DFT results

[rev-vdW-DF2] Ta₂PdS₆ in #12, freestanding sheet, 1 layer: cleavage energy = 0.37 J/m²
[PBE+D3(BJ)] ordered In₀.₅Al₀.₅P₀.₅As₀.₅ in #160, (11-20) facet, 6.2 Å film (remark: doubtful: it includes the strain energy of another functional's geometry): surface energy = 0.82 J/m²
[DFT (r2SCAN)] B1 KF, (001) facet, 21.3 Å film (remark: doubtful): calculated energy gap = 6.09 eV; vs measured: bulk KF (rock salt, Fm-3m): band gap 10.8 eV (mostly low-temperature values)
[DFT (PBEsol)] hcp Cu, (0001) facet, 6.2 Å film: average nearest-neighbour interatomic distance = 2.512 Å, film thickness (nucleus to nucleus) = 4.086 Å, minimum interatomic distance = 2.512 Å
[PBE0@PBE] LiBC in P63/mmc: calculated direct band gap = 2.509 eV
[DFT (LDA)] LiSbSe2 in Cm, (010) surface, 8.4 Å film: VBM depth below vacuum = 5.00 eV
[DFT (PBE)] ordered In₀.₅Ga₀.₅AlO₃ in #8: calculated widest DOS gap near the Fermi level EF = 2.483 eV, calculated highest occupied to lowest unoccupied eigenvalue gap = 2.483 eV
[DFT (LDA)] CuGaIBr₃ in #8 (remark: doubtful: it includes the strain energy of another functional's geometry): E_mix (ref. CuGaBr₄ and CuGaI₄, both C2/m) = 14.33 meV/atom
[PW91] Pt, thin (111)-oriented layer, about 14 Å thick, with Cu for the outermost Pt: calculated energy gap = 0.00 eV
[DFT (PBEsol)] ordered Si₀.₅Sn₀.₅ in #40, (100) facet, 4.2 Å film, hydrogen-capped: VBM depth below vacuum = 5.01 eV
[DFT (PBEsol)] Ag in Fm-3m: average band velocity magnitude at EF = 14.12 10⁵ m/s
[DFT (PBE)] Cs₂PdHgI₆ in #139: electron effective mass m* = 0.48 m0
[r2SCAN+D3(BJ)] chalcopyrite CuInSe₂, (110) facet, 10.2 Å film: VBM depth below vacuum = 5.13 eV; vs measured: CuInSe2 (I-42d): ionisation energy 5.65 eV (single crystal, (011) face, photoelectron spectroscopy)
[DFT (r2SCAN)] HfMoO₅ in #8: ΔHf = -2.75 eV/atom
[vdW-DF-C09] cubic WO₃, neutral H in an interstitial position, 32-atom cell, W-rich (remark: doubtful: it includes the strain energy of another functional's geometry): formation energy E_f = 2.17 eV
[DFT (PBE)] Ni₃Al₄ in #12, (001) facet, 13.7 Å film (remark: doubtful): DOS within ~0.2 eV of EF = 0.513 states/eV per atom
[DFT (LDA)] rhombohedral CrCl₃, neutral vacant Cl site, 32-atom cell: calculated widest DOS gap near the Fermi level EF = 0.446 eV, calculated highest occupied to lowest unoccupied eigenvalue gap = 0.429 eV; vs measured: undoped CrCl3 (R-3): optical gap 1.76 eV (single crystal, low-temperature absorbance)
[DFT (LDA)] ordered Zr₀.₅Ti₀.₅O₂ in #7 (remark: doubtful: it includes the strain energy of another functional's geometry): ΔHf = -3.63 eV/atom; vs measured: ZrTiO4 (Pbcn): formation enthalpy -2024.1 kJ/mol (298 K)
[DFT (LDA)] CoAg₂Al₃ in #156, Cd atom occupying an Al lattice site (site 3 of 3), 1 in 12: DOS within ~0.4 eV of EF = 0.499 states/eV per atom, DOS spin polarization near EF = -14.77 %, net spin magnetic moment per cell = 2.061 μ_B, maximum local spin moment = 0.532 μ_B
[PET-MAD-S 1.6 (machine-learned potential)] SnSi2 in Imm2: ΔHf = 0.13 eV/atom
[DFT (PBEsol)] AuAlO2 in R-3m, neutral Al vacancy, 28-atom cell, from the pure elements: formation energy E_f = 7.74 eV
[DFT (PBE)] ZrNBr, freestanding sheet: electron affinity χ = 4.55 eV
[DFT (PBE)] CaZn₂Sb₂, thin (10-11)-oriented layer, about 14 Å thick, with Sn for the outermost Zn: electron affinity χ = 3.31 eV
[MACE-MPA-0 (machine-learned potential)] ZrTiVN₃ in #156: GH = 116.9 GPa, modulus of elasticity (Hill average) = 302.6 GPa, second-order elastic constant C11 = 387.4 GPa, second-order elastic constant C12 = 153.6 GPa, second-order elastic constant C13 = 185.9 GPa, second-order elastic constant C33 = 382.4 GPa